Q: What does r2SCAN give for monoclinic Ti4Os5Ge (P21/m, No. 11)?
A: The shear modulus is 147 GPa and the Young's modulus is 374 GPa.

Q: What does r²SCAN+rVV10 give for monoclinic V3O7 (C2/c, No. 15)?
A: The shear modulus is 81 GPa and the Young's modulus is 206 GPa.

Task: estimate the r²SCAN+rVV10 result for CsReSiN4 (P-3m1).
Answer: shear modulus 32 GPa and Young's modulus 81 GPa

Q: What does r2SCAN give for Y2Pd8Si3As2 (Cmce)?
A: The shear modulus is 46 GPa and the Young's modulus is 125 GPa.

Q: What does r2SCAN give for hexagonal Zr4PbO2 (P63/mmc, No. 194)?
A: The shear modulus is 74 GPa and the Young's modulus is 189 GPa.

Q: What does r2SCAN give for Zr3Si4Se (Pmmn)?
A: The shear modulus is 89 GPa and the Young's modulus is 215 GPa.

Task: estimate the r2SCAN result for trigonal SrHfTeO6 (P312, No. 149).
Answer: shear modulus 46 GPa and Young's modulus 119 GPa

Task: estimate the r2SCAN result for tetragonal Nb3Hg (P4/nmm, No. 129).
Answer: shear modulus 28 GPa and Young's modulus 80 GPa

Task: estimate the r2SCAN result for Mg4PoSe3 (C2/m).
Answer: shear modulus 39 GPa and Young's modulus 95 GPa

As measured, Lu3Al5O12 (Ia-3d) has a shear modulus of 115 GPa (single crystal, from single-crystal elastic constants) and a Young's modulus of 300 GPa (ceramic).
Task: estimate the r2SCAN result for Lu3Al5O12 garnet.
Answer: shear modulus 116 GPa and Young's modulus 291 GPa

Q: What does r2SCAN give for tetragonal AgMg8Hg7Te16 (P-4, No. 81)?
A: The shear modulus is 10 GPa and the Young's modulus is 28 GPa.

Task: estimate the r2SCAN result for orthorhombic Al2Si34C35O (Pmm2, No. 25).
Answer: shear modulus 193 GPa

Q: What does r²SCAN+U+rVV10 give for TiGe6NbMoF24 (P1)?
A: The shear modulus is 10 GPa and the Young's modulus is 26 GPa.

Q: What does r²SCAN+rVV10 give for Zn3GaAl5Se10S2 (C2)?
A: The shear modulus is 29 GPa and the Young's modulus is 72 GPa.

Q: What does r²SCAN+rVV10 give for monoclinic CsAgHfTe2S (P21/m, No. 11)?
A: The shear modulus is 20 GPa and the Young's modulus is 50 GPa.

Q: What does r²SCAN+rVV10 give for Ag4PbMg2SnS8 (P-4)?
A: The shear modulus is 13 GPa and the Young's modulus is 36 GPa.